Simulation summary

formula & symmetry & measured & functional & remark & result \\
\hline
W & - & C44 = 151 GPa (bcc, single crystal, 298 K), Poisson's ratio = 0.28 (bcc), longitudinal speed of sound = 5.41 km/s, transverse speed of sound = 2.9 km/s, Debye temperature = 400 K (compiled low-temperature limit) & DFT (PBEsol) & - & C44 151.7 GPa; Voigt-Reuss-Hill Poisson ratio ν_VRH 0.291; vL (polycrystal) 5.249 km/s; polycrystalline shear wave velocity 2.852 km/s; elastic-constant Debye temperature TD 378.1 K \\
Al & - & C44 = 28.4 GPa (fcc, single crystal, 298 K) & revPBE+D3(BJ) & - & C44 52.62 GPa \\
AsCuN2 & I-42d & - & PET-MAD-S 1.6 (machine-learned potential) & - & C44 99.28 GPa; Voigt-Reuss-Hill Poisson ratio ν_VRH 0.299; vL (polycrystal) 6.496 km/s; polycrystalline shear wave velocity 3.480 km/s; elastic-constant Debye temperature TD 520.2 K \\
TaZr & P-3m1 & - & EAM (force field) & doubtful: it relaxed to a cell whose proportions differ from the given one's by over 8% & C44 25.57 GPa; Voigt-Reuss-Hill Poisson ratio ν_VRH 0.420 \\